{"compound": "hexagonal Y3Pd2In3", "space_group": "P-62m", "method": "HSEsol", "DOS within ~0.2 eV of EF [states/eV per atom]": 0.492}
{"compound": "monoclinic ZrWV2C4", "space_group": "C2/m", "method": "r2SCAN+D3(BJ)", "V/N [Å^3/atom]": 10.2}
{"compound": "orthorhombic MoPSb", "space_group": "Cmc21", "system": "-2.4% biaxial strain in the (100) plane", "method": "MACE-MPA-0 (machine-learned potential)", "energy difference ΔE with respect to the unstrained lattice [meV/atom]": 16.02, "average of the two in-plane principal stresses (tension taken as positive) [GPa]": -6.437}
{"compound": "rhombohedral Mg2InSbO6", "space_group": "R3", "method": "PBEsol+D3(BJ)", "V/N [Å^3/atom]": 11.3}
{"compound": "ZrAlNi6", "space_group": "P4/mmm", "method": "HISS", "computed bandgap [eV]": 0.00}
{"compound": "monoclinic NaZrPO5", "space_group": "C2/c", "system": "+1.2% biaxial strain in the (001) plane", "method": "r2SCAN", "photon energy at which the absorption coefficient reaches 10 μm⁻¹ [eV]": 5.181, "reflectance R at λ = 589 nm [%]": 8.302, "RI at 589 nm": 1.810, "absorption index k at 589 nm": 0.000, "RI at 193 nm": 1.568, "absorption index k at 193 nm": 1.024}
{"compound": "orthorhombic MnFe2Pd2Ni7", "space_group": "Pmm2", "system": "+3% biaxial strain in the (001) plane", "method": "rMS-RPBEl", "magnetic moment [Bohr magnetons per atom]": 1.29}
{"compound": "Hf2VS2Se4", "space_group": "Cm", "method": "PBEsol+DMFT", "max. long-lived d moment (PM state) [μ_B]": 1.225, "largest instantaneous d-shell magnetic moment [μ_B]": 2.028, "ratio of the quasiparticle effective mass to the band mass": 2.007}
{"compound": "triclinic C8H22N2O20", "space_group": "P-1", "method": "CHGNet 0.3.0+D3(BJ) (machine-learned potential)", "V/N [Å^3/atom]": 8.5, "measured": "volume 8.80 Å³/atom (100 K, diffraction)"}
{"compound": "hexagonal TlHgNO3Cl2", "space_group": "P63/mmc", "method": "optB88-vdW", "computed direct gap Eg,dir [eV]": 2.984}
{"compound": "tetragonal Mg7CuO8", "space_group": "P4/mmm", "method": "PBEsol", "transverse sound velocity vt of the polycrystalline aggregate [km/s]": 5.291, "ΘD (elastic) [K]": 827.9}
{"compound": "Ge3Si4", "space_group": "C2/m", "system": "on the lattice of Pt3Si4", "method": "r2SCAN", "DOS within ~0.2 eV of EF [states/eV per atom]": 0.367}
{"compound": "tetragonal ordered W1.5Mo1.5Pt", "space_group": "P-4m2", "system": "+2.4% biaxial strain in the (001) plane, other dimensions held", "method": "LAK", "computed bandgap [eV]": 0.00}
{"compound": "Cd3Hg2S3Te2", "space_group": "I-4m2", "method": "PET-OMAD-S (machine-learned potential)", "ΔHf [eV/atom]": -0.36}
{"compound": "rhombohedral calcium nitride chloride", "space_group": "R-3m", "method": "PBEsol", "remark": "doubtful", "directionally averaged hole effective mass (harmonic mean) [m_0]": 2.306}
{"compound": "tetragonal Rh2CoBi", "space_group": "I4/mmm", "system": "spins up-up-down", "method": "PBEsol", "computed bandgap [eV]": 0.00}
{"compound": "orthorhombic mercury oxide", "system": "-2.4% uniaxial strain along [010]", "method": "LDA", "computed direct gap Eg,dir [eV]": 1.399}
{"compound": "hexagonal Pd3InSn2", "space_group": "P-6m2", "method": "PET-OMAD-S (machine-learned potential)", "V/N [Å^3/atom]": 19.9}
{"compound": "monoclinic ordered GeS0.25Se0.75", "space_group": "Pm", "system": "+1% uniaxial strain along [010]", "method": "r2SCAN+rVV10", "V/N [Å^3/atom]": 23.1}
{"compound": "orthorhombic InCuSnS3", "space_group": "Ama2", "method": "PBEsol", "computed bandgap [eV]": 0.53}
{"compound": "hexagonal Hf3Sc3CoSb2", "space_group": "P-62m", "method": "PET-OMat-S (machine-learned potential)", "elastic constant C44 [GPa]": 59.96, "ν_VRH": 0.284, "polycrystalline P-wave velocity [km/s]": 4.282, "transverse sound velocity vt of the polycrystalline aggregate [km/s]": 2.353, "ΘD (elastic) [K]": 280.9}
{"compound": "triclinic C28H26Pb2", "space_group": "P-1", "method": "GLLB-SC", "remark": "doubtful", "directionally averaged hole effective mass (harmonic mean) [m_0]": 5.433}
{"compound": "AgBC4PN3", "space_group": "R3m", "system": "+1.2% uniaxial strain along [11-20]", "method": "r2SCAN+D3(BJ)", "remark": "doubtful", "me* [m_0]": 3.31}
{"compound": "CrAlF6", "space_group": "R-3", "method": "PBEsol", "Voigt–Reuss–Hill shear modulus [GPa]": 51.17, "VRH-averaged elastic modulus E [GPa]": 107.1, "elastic constant C11 [GPa]": 94.21, "elastic constant C12 [GPa]": -27.55, "elastic constant C13 [GPa]": 34.18, "elastic constant C33 [GPa]": 139.2}
{"compound": "monoclinic GaBAl3O8", "space_group": "Cm", "method": "LAK", "remark": "doubtful: it includes the strain energy of another functional's geometry", "ΔHf [eV/atom]": -2.67}
{"compound": "orthorhombic RbTe", "space_group": "Pbam", "method": "PBEsol", "computed direct gap Eg,dir [eV]": 0.954}
{"compound": "vacancy-ordered double perovskite Rb2SeBr6", "method": "r2SCAN", "remark": "doubtful", "directionally averaged hole effective mass (harmonic mean) [m_0]": 1.124}
{"compound": "NiRhF6", "space_group": "P-31c", "method": "PBEsol", "ΔHf [eV/atom]": -1.58}
{"compound": "triclinic MgGa2SSe3", "space_group": "P1", "system": "+2% uniaxial strain along [001], other dimensions held", "method": "HSE06", "computed direct gap Eg,dir [eV]": 2.985, "energy difference ΔE with respect to the unstrained lattice [meV/atom]": 2.307, "uniaxial normal stress (compression negative) [GPa]": 1.553}
{"compound": "YScAlN3", "space_group": "Imm2", "method": "r2SCAN+rVV10", "directionally averaged hole effective mass (harmonic mean) [m_0]": 0.402}
{"compound": "hexagonal Hf6VSb2", "space_group": "P-62m", "method": "PBEsol", "DOS within ~0.2 eV of EF [states/eV per atom]": 0.768}
{"compound": "hexagonal Cu6In2BiSb", "space_group": "P-6m2", "method": "LDA", "V/N [Å^3/atom]": 16.9}